DFT results

DFT (r2SCAN) run on AgPdF6 [P-1] finished: cell volume per atom = 13.3 A^3/atom [experiment: volume 13.19 Å³/atom (diffraction)]
DFT (r2SCAN) run on lanthanum tungsten nitride [No. 167], no spin finished: cell volume per atom = 12.7 A^3/atom
PBE+D3 run on (H2SO4)2(N3S4)(HSO4) [No. 1] finished: cell volume per atom = 13.9 A^3/atom
DFT (r2SCAN) run on LiTcO4 [P2/c], no spin finished: cell volume per atom = 11.0 A^3/atom
hybrid DFT (HSE06) run on YLF (lithium yttrium tetrafluoride) finished: cell volume per atom = 12.0 A^3/atom [experiment: volume 11.93 Å³/atom (diffraction)]
r²SCAN+rVV10 run on BiIr2AsS2 [No. 4] finished: cell volume per atom = 17.9 A^3/atom
DFT (r2SCAN) run on Sr3Co(CN)3 [No. 176] finished: cell volume per atom = 17.6 A^3/atom
DFT (r2SCAN) run on NaVTeO6 [No. 143] finished: cell volume per atom = 12.7 A^3/atom
DFT (r2SCAN) run on U2Si [No. 63], no spin finished: cell volume per atom = 19.3 A^3/atom
DFT (r2SCAN) run on InGaTe2 [C2/m] finished: cell volume per atom = 34.6 A^3/atom
r²SCAN+rVV10 run on LuOCl [P-3m1] finished: cell volume per atom = 18.1 A^3/atom
r²SCAN+rVV10 run on Na4Ba3S5 [No. 166] finished: cell volume per atom = 27.6 A^3/atom